compound & symmetry & system & theory & remark & result & experimental value \\
\hline
grattarolaite (Fe3PO7) & R3m & +1.2% biaxial strain in the (0001) plane & LDA+U & not the ground state & harmonic mean of the directional hole effective masses 1.950 mₑ; maximum spin magnetic moment on a single atom 4.294 μB & unstrained Fe3PO7 (rhombohedral, R3m): ordered moment = 4.14 μB (for Fe, neutron powder diffraction) \\
intermetallic W2RuFe3 & No. 40 & +1% (010) biaxial strain & PBEsol & doubtful & net spin moment 0.36 μB/atom & - \\
211 MAX phase vanadium aluminum carbide & - & uniaxial [0001] strain of +3%, laterally clamped & LDA & - & theoretical energy band gap 0.00 eV & unstrained V2AlC (MAX phase, P63/mmc): band gap = 0 eV (a metal, no gap) \\
Li2TaNbO6 & R-3 & -1% uniaxial strain along [11-20] & MACE-MPA-0 (machine-learned potential) & - & average volume per atom 11.0 Å^3/atom & - \\